Simulation summary

[HSE06] ZnMgPI (space group P3m1, trigonal), +1.6% (0001) biaxial strain, out-of-plane dimension fixed: calculated Eg (direct) = 1.667 eV
[PBEsol] Ti₃SrBa₂O₉ (space group Cmmm, orthorhombic), biaxial ε∥ = +2%, (001) plane: calculated Eg (direct) = 1.867 eV
[PBEsol] Zn₂MgO₃ (space group Cc, monoclinic), uniaxial strain ε = -4.5% along [001]: calculated Eg (direct) = 1.491 eV [observed: Zn2MgO3 (alloy, P63mc): band gap = 3.99 eV (film, optical transmission)]
[HSE06] ordered AlAs₀.₄Sb₀.₆ (space group I4̄m2, tetragonal), biaxial ε∥ = +0.5%, (001) plane: calculated Eg (direct) = 1.501 eV
[PBE] Hg₂PbS₂Se (space group P3m1, trigonal), in the unit cell of PbCd₂S₂Se: calculated Eg (direct) = 0.292 eV
[HSE06+D3(BJ)] RbK₃SeTe₄ (space group R3m, rhombohedral): calculated Eg (direct) = 1.283 eV
[LDA] HfLa₂PbO₆ (space group P2₁/c, monoclinic): calculated Eg (direct) = 2.662 eV
[HSEsol] Si₂N₂O (space group Cmc2₁, orthorhombic), at p = 8 GPa: calculated Eg (direct) = 7.136 eV
[r²SCAN] tetragonal perovskite TiBaO₃, +3% (110) biaxial strain, out-of-plane dimension fixed: calculated Eg (direct) = 2.703 eV [observed: unstrained TiBaO3 (tetragonal, P4mm): smallest direct gap = 3.05 eV (single crystal, 298 K, from k^2 extrapolation, optical absorption edge)]
[HSE06] zinc-blende Si₀.₅Ge₀.₅, +1.5% (001) biaxial strain, out-of-plane dimension fixed: calculated Eg (direct) = 1.781 eV
[HSE06@PBE] ZnGeN₂ (space group P2₁/c, monoclinic), uniaxial strain ε = +1% along [100]: calculated Eg (direct) = 2.751 eV [observed: ZnGeN2 (Pna21): band gap = 3.4 eV (vapor-liquid-solid grown, photoluminescence)]
[HSE06@PBE] Ge3Si3N8 (space group P-6), +1% biaxial strain in the (0001) plane: calculated Eg (direct) = 4.237 eV
[PBE0] ordered Sc₀.₅In₀.₅N (space group R3̄m, rhombohedral): calculated Eg (direct) = 4.445 eV
[HSE06@PBE] HfZrO4 (space group P21), +1.2% biaxial strain in the (001) plane: calculated Eg (direct) = 6.221 eV
[vdW-DF-cx] ordered Sn₀.₂₅Ge₀.₂₅Si₀.₅O₂ (space group Pm, monoclinic): calculated Eg (direct) = 2.107 eV
[PBE] ordered Hf₀.₅Ti₀.₅O₂ (space group P4/mmm, tetragonal), in the unit cell of HfZrO₄: calculated Eg (direct) = 1.297 eV
[HSEsol] GeTiO4 (space group P312), +0.5% biaxial strain in the (0001) plane: calculated Eg (direct) = 5.777 eV
[PBEsol] WTiLi₂O₆ (space group P4/m, tetragonal): calculated Eg (direct) = 1.898 eV
[GLLB-SC] Ti₂CO₂ (space group I4̄m2, tetragonal): calculated Eg (direct) = 1.968 eV
[PBE0] zinc-blende CdTe (space group F-43m), +2.4% uniaxial strain along [110], other dimensions held: calculated Eg (direct) = 1.837 eV [observed: unstrained CdTe (F-43m): band gap = 1.45 eV (bulk)]
[HSE06@PBE] 2H delafossite InAgO₂, biaxial ε∥ = -2%, (0001) plane: calculated Eg (direct) = 2.312 eV [observed: unstrained InAgO2 (3-layer polytype, R-3m): smallest direct gap = 3.0 eV (powder, diffuse reflectance)]
[PBE] ordered Sb₂Se₁.₅Te₁.₅, freestanding sheet: calculated Eg (direct) = 0.895 eV
[GW (G0W0 from PBE)] NaI (space group Fm-3m): calculated Eg (direct) = 5.638 eV [observed: band gap = 5.8 eV]
[HSE06@PBE] InAgCs₂Cl₆ double perovskite (space group Fm3̄m, cubic): calculated Eg (direct) = 2.256 eV